Computed values

Q: What does PBEsol give for NbWB (space group Cmcm)?
A: The energy of formation is -0.55 eV per atom.

Q: What does r2SCAN give for ScTi4N5 (space group Immm)?
A: The phonon-limited resistivity at 300 K along the best direction is 21.32 μΩ cm.

Q: What does r2SCAN give for Ag2GeSeS2 (space group Cmc2_1)?
A: The net moment is 0.00 μB per atom.

Q: What does r2SCAN with the coupling to phonons give for Sc2ZrN3 (space group Immm)?
A: The Sommerfeld coefficient γ in r2SCAN is 3.62 mJ/(mol K²).

Task: estimate the r2SCAN result for RbIr4Sb12 (space group Im-3).
Answer: root-mean-square Fermi velocity 2.62 10⁵ m/s, plasma frequency along a 1.89 eV, plasma frequency along b 1.89 eV and plasma frequency along c 1.89 eV

Task: estimate the r2SCAN+rVV10 result for HgIn (space group R-3m) (no spin).
Answer: energy of formation -0.03 eV per atom

Task: estimate the r2SCAN result for Bi12AlO20 (space group I23).
Answer: least plasma energy over polarisations 1.03 eV, ratio of the second-greatest to the greatest of the three principal plasma energies 1, share of sunlight that a flat surface absorbs 83 %, transmittance of daylight through a film 10 nm thick 91 %, plasmonic quality −ε1/ε2 at 633 nm 0.00 and reflectance at 633 nm 16 %

Task: estimate the Boltzmann equation in PET-MAD, on a structure that the potential relaxed and DFT didn't result for Sr4N2Se (space group Pnma) (temperature: 300, grain: 20).
Answer: mean lattice thermal conductivity at 300 K by the Boltzmann equation in a learned potential 1.87 W/(m K), lattice thermal conductivity in its best direction at 300 K by the Boltzmann equation in a learned potential 3.00 W/(m K), lattice thermal conductivity in its worst direction at 300 K by the Boltzmann equation in a learned potential 1.26 W/(m K), ratio of the best direction's lattice thermal conductivity to the worst's at 300 K by the Boltzmann equation in a learned potential 2.38, mean lattice thermal conductivity with one isotope of each element at 300 K by the Boltzmann equation in a learned potential 1.88 W/(m K) and mean width of the phonons, as a share of their frequency, at 300 K by the Boltzmann equation in a learned potential 3.16 %

Task: estimate the r2SCAN+rVV10 result for LiCu8 (space group P-1).
Answer: density 8.39 g/cm³, energy above competing phases 5 meV/atom, cohesive energy 3.84 eV/atom and states at Fermi level 0.28 per eV per atom

Task: estimate the r2SCAN+U result for Ag2NiMnO4 (space group P2/m).
Answer: energy of formation -1.16 eV per atom

Task: estimate the r2SCAN result for Sr7GeN6 (space group Pbcn).
Answer: energy of formation -0.76 eV per atom

Task: estimate the r2SCAN result for CuMnTiS4 (0 1 3) (space group Imma).
Answer: surface energy 0.58 J/m²

Q: What does Meep, on r2SCAN with the gap of HSE06 give for Sc2GeO5 (space group C2/c)?
A: The wire-grid extinction ratio at 193 nm is 1.7 dB and the wire-grid transmittance at 193 nm is 87 %.

Task: estimate the r2SCAN+rVV10 result for Ca2BiScO6 (space group P2_1/c).
Answer: net moment 0.00 μB per atom

Task: estimate the r2SCAN result for AlTi2V2N3 (space group P6_3/mmc).
Answer: volume 10.8 Å³ per atom

Q: What does r2SCAN+U give for Mg30CrVO32 (space group P4/mmm)?
A: The theoretical band gap is 1.55 eV.

Q: What does r2SCAN+rVV10 give for Li4Ba3Bi4 (space group Immm)?
A: The bulk modulus is 31 GPa.

Q: What does r2SCAN+rVV10 give for the (001) surface of ZnIn2GeN4 (space group I-42m) (remark: may be polar)?
A: The surface energy is 2.47 J/m².

Q: What does r2SCAN+rVV10 give for CsBi5S8 (space group C2/m)?
A: The bulk modulus is 35 GPa.

When Na2GeO3 (Cmc21) is measured, the density is 3.31 g/cm³ (orthorhombic).
Task: estimate the HSE06 result for sodium metagermanate (space group Cmc2_1).
Answer: theoretical least direct gap 5.16 eV, density 3.31 g/cm³ and energy above competing phases -62 meV/atom

Task: estimate the r2SCAN result for MgPt3Ga3 (11-20) (space group R3m).
Answer: surface energy 1.02 J/m²

Q: What does the Bethe-Salpeter equation for an X-ray absorption spectrum (on r2SCAN's bands) give for KAg2SbS4 (space group I-42m)?
A: The cross-section at the first peak of the S K edge by the Bethe-Salpeter equation is 0.24 Mb.

Q: What does r2SCAN give for Tl2MnSnSe4 (space group I-42m)?
A: The net moment is 0.00 μB per atom.

Q: What does r2SCAN give for ScHfRh2 (1 1 0) (space group Fm-3m)?
A: The work function is 4.11 eV.

Task: estimate the r2SCAN+rVV10 result for SnSb2O5 (space group Pnma).
Answer: net moment 0.00 μB per atom

Q: What does r2SCAN with the coupling to phonons give for CaHgIn2 (space group I4/mmm)?
A: The Sommerfeld coefficient γ in r2SCAN is 6.50 mJ/(mol K²).

Q: What does HSE06 give for Sm2Ge2O7 (space group C2/m) (remark: without LO-TO splitting)?
A: The top optical phonon is 947 cm⁻¹.

Q: What does r2SCAN+rVV10 give for BaAg2SiSe4 (space group I-42m)?
A: The energy of formation is -0.92 eV per atom.

Task: estimate the r2SCAN result for TmAgW2O8 (space group I-4).
Answer: shear modulus 32 GPa and Young's modulus 87 GPa

As measured, AlO(OH) (Pmn21) has a thermal conductivity of 10.9 W/(m K) (polycrystal, 295 K, time-domain thermoreflectance).
Task: estimate the r2SCAN result for δ-aluminum oxide hydroxide (space group Pmn2_1).
Answer: lattice thermal conductivity along a at 300 K by the Boltzmann equation in r2SCAN 40.26 W/(m K), lattice thermal conductivity along b at 300 K by the Boltzmann equation in r2SCAN 22.58 W/(m K), lattice thermal conductivity along c at 300 K by the Boltzmann equation in r2SCAN 24.92 W/(m K), free path beyond which half of the heat is carried at 300 K by the Boltzmann equation in r2SCAN 24.9 nm, mean lattice thermal conductivity with one isotope of each element at 300 K by the Boltzmann equation in r2SCAN 29.39 W/(m K) and share of the heat-carrying phonons' scattering that is by four-phonon collisions at 300 K by the Boltzmann equation in r2SCAN 5.0 %

Task: estimate the r2SCAN result for La2Pd4Cu3 (space group Cmce).
Answer: volume 17.9 Å³ per atom

Task: estimate the r2SCAN result for La3NS3 (1 0 0) (space group Pnma).
Answer: surface energy 0.45 J/m²